First-principles data

A neutral Fe antisite on the Si site in Al1 Fe1 Si1 (I4mm, No. 107) (relative to the pure elements, supercell of 27 atoms) was studied in AM05 (remark: doubtful: it includes the strain energy of another functional's geometry), where its formation energy equals 0.3 eV. A neutral vanadium vacancy (next to 2 S, 2 Se and 8 V) in S2 Se2 V5 (C2/m, No. 12) (27 atoms/cell) was studied in GGA-PBEsol, where its density of states within about 0.4 eV of the Fermi level equals 0.732 states/eV per atom. Within HSE, the (100) face of Al1 Ti5 Zn2 (I4/mmm, No. 139) (4.0 Å thick) is found to have a density of states within about 0.2 eV of the Fermi level of 0.689 states/eV per atom. The (100) surface of MnAuO3 (P21/m) (4.4 Å film) was studied in HISS (remark: not the ground state), where its computed band gap equals 3.8 eV. Within LDA, the (110) face of Al1 Ir1 Ni1 Zr1 (F4̄3m, No. 216) (4.4 Å thick) is found to have a density of states within about 0.2 eV of the Fermi level of 0.875 states/eV per atom. 3R-ScAgO₂ was studied in r²SCAN, where its lattice constant a equals 3.204 Å and its lattice constant c equals 18.60 Å. As measured, it has a = 3.211, c = 18.538 Å (3-layer polytype, powder). Nb1 Ni1 (P4/nmm, No. 129) was studied in HSE, where its elastic constant C33 equals 317.8 GPa, its elastic constant C44 equals 98.04 GPa and its Poisson's ratio (Hill average) equals 0.335. Within HSE, a Cd-on-Ga substitution in Al1 Ga2 (P4/mmm, No. 123) (1 in every 36 substituted) is found to have a substitution energy of 0.2 eV.